Simulation summary

At the DFT (r2SCAN) level, cuprostibite (dicopper antimonide) shows a volume of 16 Å³ per atom. As measured, it has a volume of 16.28 Å³/atom (diffraction).
According to r2SCAN+rVV10, Mn(OH)3 (manganic hydroxide) [P3] has a volume of 7 Å³ per atom.
At the r2SCAN+rVV10 level, KYGeS4 [P21] shows a volume of 25 Å³ per atom.
At the r2SCAN+U level, Cs3CoO3(O2) [C2/m] shows a volume of 25 Å³ per atom.